Calculated properties

A V(N)⁰ center (site 5 of 6) in Sn2Ge3SiN8 in Cm (cell size N_atoms = 28) was studied in optB88-vdW, where its computed max. energy gap near EF equals 0.225 eV and its computed HOMO-LUMO energy gap ΔEHL equals 0.000 eV.
Within r²SCANh, a V(Mg)⁰ center in CdI2-type MgI2 (cell size N_atoms = 27) is found to have a computed max. energy gap near EF of 4.017 eV, a computed HOMO-LUMO energy gap ΔEHL of 0.290 eV and a largest atomic spin magnetic moment of 0.186 μ_B.
InGaAl2N4 in Cm was studied in PBEsol0, where its computed max. energy gap near EF equals 3.689 eV and its computed HOMO-LUMO energy gap ΔEHL equals 3.689 eV.
An Y(La)⁰ center in LaYAl2O6 in R32 (cell size N_atoms = 40) was studied in HSE06@PBE, where its computed max. energy gap near EF equals 6.830 eV and its computed HOMO-LUMO energy gap ΔEHL equals 6.830 eV.
Within TPSS, demicheleite-(Cl) (BiSCl) in Pnma is found to have a computed max. energy gap near EF of 1.867 eV and a computed HOMO-LUMO energy gap ΔEHL of 1.867 eV. As measured, BiSCl (Pnma) has a band gap of 1.89 eV (experimental value quoted from Springer Materials).
Within PBE, an atomically thin sheet of BC15 (near configuration) is found to have a computed max. energy gap near EF of 1.277 eV and a computed HOMO-LUMO energy gap ΔEHL of 0.183 eV.
A Hf(Ti) center (5-fold site) in Pb3ZrTi2O9 in Pm (1/4 substitution) was studied in HSE06, where its computed max. energy gap near EF equals 3.458 eV and its computed HOMO-LUMO energy gap ΔEHL equals 3.458 eV.
Within r²SCAN0, a C(N) center (site 2 of 8) in Si5GeN8 in Pm (1/16 substitution) (remark: doubtful) is found to have a computed max. energy gap near EF of 3.375 eV.
A V(Se)⁰ center (site 2 of 6) in a sheet of Bi3SbSe6 (cell size N_atoms = 20) was studied in TPSS, where its computed max. energy gap near EF equals 0.567 eV and its computed HOMO-LUMO energy gap ΔEHL equals 0.522 eV.
Within PBE, CsRb3H4 in Pm-3m is found to have a computed max. energy gap near EF of 2.417 eV and a computed HOMO-LUMO energy gap ΔEHL of 2.417 eV.
A Ga(Sc)⁰ center in ScGaAl2N4 in Cm (cell size N_atoms = 32) was studied in PBE, where its computed max. energy gap near EF equals 3.037 eV and its computed HOMO-LUMO energy gap ΔEHL equals 3.037 eV.
A neutral Te-on-Sb antisite (site 2 of 3) in ScSb3Se2Te4 in Cm (30-atom cell) was studied in HSE06, where its computed max. energy gap near EF equals 0.386 eV, its computed HOMO-LUMO energy gap ΔEHL equals 0.000 eV, its net spin magnetization integrated over the cell equals 1 μ_B and its largest atomic spin magnetic moment equals 0.163 μ_B.
Within revPBE, cubic ZnZrF6 is found to have a computed max. energy gap near EF of 6.490 eV and a computed HOMO-LUMO energy gap ΔEHL of 6.490 eV.
Within PBEsol, alpha-Si3N4 is found to have a computed max. energy gap near EF of 4.519 eV and a computed HOMO-LUMO energy gap ΔEHL of 4.519 eV. When it is measured, the optical gap is 5.6 eV (powder, diffuse reflectance edge).
Within PBEsol, In3GaO6 in R3 is found to have a computed max. energy gap near EF of 1.069 eV and a computed HOMO-LUMO energy gap ΔEHL of 1.069 eV.
A V(O)⁰ center (site 2 of 2) in SrCaAu4O8 in I-4 (cell size N_atoms = 28) was studied in PBE+D3(BJ), where its computed max. energy gap near EF equals 1.184 eV and its computed HOMO-LUMO energy gap ΔEHL equals 1.184 eV.